DFT results

1. Cu8Ge [I4/mmm], +1% biaxial strain in the (001) plane: r2SCAN near-Fermi-level density of states (DOS, window half-width ≈ 0.2 eV) 0.284 states/eV per atom, total energy per atom referenced to zero strain 0.929 meV atom⁻¹, average in-plane stress (σxx + σyy)/2 (tensile > 0) 1.302 GPa
2. Si2H6Zn [P21/c]: r2SCAN+D3(BJ) harmonic average of the effective mass of holes over crystal directions 1.381 m_0
3. AgYBa2O4 [P4/mmm], at a pressure of 20 GPa: LDA cell volume per atom 16.3 Å³/atom
4. YFeB [P4/nmm]: LDA (remark: doubtful) ΔEf -0.47 eV/atom
5. α-lithium iodate, under uniaxial strain of +2% in the [0001] direction: r2SCAN calculated band gap Eg 3.71 eV [lab value: unstrained LiIO3 (P63): band gap = 4.43 eV (experimental indirect gap at room temperature)]
6. monoclinic barium bismuth oxide [C2/m]: PBEsol near-Fermi-level density of states (DOS, window half-width ≈ 0.2 eV) 0.056 states/eV per atom
7. CuRhZr4 [Cmmm]: LDA (remark: doubtful: it includes the strain energy of another functional's geometry) ΔEf -0.33 eV/atom
8. GaBr2I [C2/m], at a pressure of 2 GPa: HSE06+D3(BJ) calculated minimum vertical band gap 3.795 eV